1. Ge$_{2}$SiN$_{4}$ (space group I-42d), +2% biaxial strain in (001), no Poisson relaxation: PBEsol calculated smallest direct gap 2.208 eV
2. Tl2PbO3 (space group Cmcm), on the lattice of Cs2PbO3: r2SCAN calculated smallest direct gap 0.893 eV
3. LiAsO3 (space group R-3c), +1.5% biaxial strain in the (0001) plane: HSE06@PBE calculated smallest direct gap 4.217 eV
4. Sc2InN3 (space group P-3m1), -1.2% biaxial strain in the (0001) plane: r2SCAN calculated smallest direct gap 2.451 eV
5. MgCd$_{2}$Se$_{3}$ (space group P2$_{1}$), -0.5% uniaxial strain parallel to [010]: r2SCAN calculated smallest direct gap 1.763 eV
6. Pb$_{2}$SnTiO$_{6}$ (space group R3m): PBEsol calculated smallest direct gap 2.657 eV
7. 4H-SiC (space group P63mc), +2.4% biaxial strain in the (0001) plane: GW (G0W0@PBE) calculated smallest direct gap 4.172 eV; vs expt.: unstrained SiC (3C, F-43m): smallest direct gap 6.0 eV (298 K)
8. SnGeSe2 (space group R-3m): mBJ (remark: doubtful: the gap is so narrow that the bands may be crossed or inverted) calculated smallest direct gap 0.070 eV
9. BaNi$_{2}$Sb$_{2}$O$_{8}$ (space group R3): PBEsol calculated smallest direct gap 0.293 eV
10. InGaO$_{3}$ (space group Pnma): HSE03 calculated smallest direct gap 3.154 eV; vs expt.: InGaO3 (β-Ga2O3 type, C2/m): band gap 3.3 eV (approximate)
11. cubic aluminum monophosphide: optB88-vdW calculated smallest direct gap 3.329 eV; vs expt.: smallest direct gap 3.62 eV (zincblende, 298 K)
12. In$_{2}$GaAlO$_{6}$ (space group Cm), +0.75% uniaxial strain parallel to [010]: HSE06@PBE calculated smallest direct gap 3.622 eV
13. ordered Ge$_{0.5}$Si$_{0.5}$O$_{2}$ (space group Cmmm), in the unit cell of ZrSiO$_{4}$: PBEsol calculated smallest direct gap 0.830 eV
14. rutile SnO2 (space group P42/mnm), +3% biaxial strain in the (001) plane: GW (G0W0@PBEsol) calculated smallest direct gap 1.718 eV; vs expt.: unstrained SnO2 (rutile, P42/mnm): band gap 3.5 eV
15. hafnium(IV) silicate (space group P-6m2): GW (G0W0@PBE) calculated smallest direct gap 7.066 eV
16. In3As2P (space group P3m1): HSE06 calculated smallest direct gap 0.709 eV; vs expt.: In3As2P (alloy, F-43m): band gap 0.7 eV (0 K, transmission edge and photoluminescence)
17. ordered Ga$_{0.4}$Al$_{0.6}$Sb (space group Cm): GLLB-SC calculated smallest direct gap 1.238 eV
18. laffittite (AgHgAsS$_{3}$), -4.5% equibiaxial strain in (001): PBEsol calculated smallest direct gap 1.250 eV; vs expt.: unstrained AgHgAsS3 (Cc): optical gap 1.9 eV (at an unstated temperature)
19. In$_{3}$AlB$_{2}$N$_{6}$ (space group Cm): HSE06 calculated smallest direct gap 1.727 eV
20. HfSn3O8 (space group Cmmm): HSE06@PBE calculated smallest direct gap 3.316 eV
21. LaLuSc2O6 (space group P-3m1), +1% biaxial strain in the (0001) plane, other dimensions held: PBE calculated smallest direct gap 3.092 eV
22. ordered Mo$_{0.5}$W$_{0.5}$O$_{3}$ (space group P4mm): HSE06@PBE calculated smallest direct gap 1.804 eV
23. MgSiAs2O8 (space group Amm2), +2% uniaxial strain along [010], other dimensions held: HSE06@PBE calculated smallest direct gap 4.108 eV
24. Cs$_{4}$HfGeCl$_{12}$ (space group R-3m): r2SCAN calculated smallest direct gap 3.030 eV
25. cubic caesium lead fluoride (space group Pm-3m), +1.5% equibiaxial strain in (001): PBEsol calculated smallest direct gap 2.587 eV
26. ordered In$_{0.5}$Al$_{0.5}$N (space group R-3m), +1% biaxial strain in (0001), no Poisson relaxation: optB88-vdW calculated smallest direct gap 1.762 eV; vs expt.: In0.5Al0.5N (alloy, wurtzite, P63mc): optical gap 2.56 eV (film, sputtered on sapphire, degenerate n-type 10^20-10^21 cm-3, Burstein-Moss shifted)
27. ilmenite-type sodium metaniobate, +2% [11-20] uniaxial strain, lateral dimensions fixed: HSE06@PBE calculated smallest direct gap 5.936 eV; vs expt.: unstrained NaNbO3 (Pbcm): smallest direct gap 4.45 eV (295 K, spectroscopic ellipsometry)
28. KScZr$_{2}$O$_{6}$ (space group Amm2), in the unit cell of KScRu$_{2}$O$_{6}$: r2SCAN calculated smallest direct gap 4.374 eV
29. Zn$_{5}$S$_{3}$SeTe (space group Imm2), -1% equibiaxial strain in (001): HSE06 calculated smallest direct gap 2.166 eV
30. NaMgAlS$_{3}$ (space group C2/c): mBJ calculated smallest direct gap 3.468 eV
31. KLaSTe (space group R3m): LDA calculated smallest direct gap 1.972 eV
32. magnesium germanium nitride (space group P3m1), external pressure of 6 GPa: HSE06@PBE calculated smallest direct gap 1.715 eV; vs expt.: MgGeN2 (Pna21): band gap 4.28 eV (film, optical transmittance)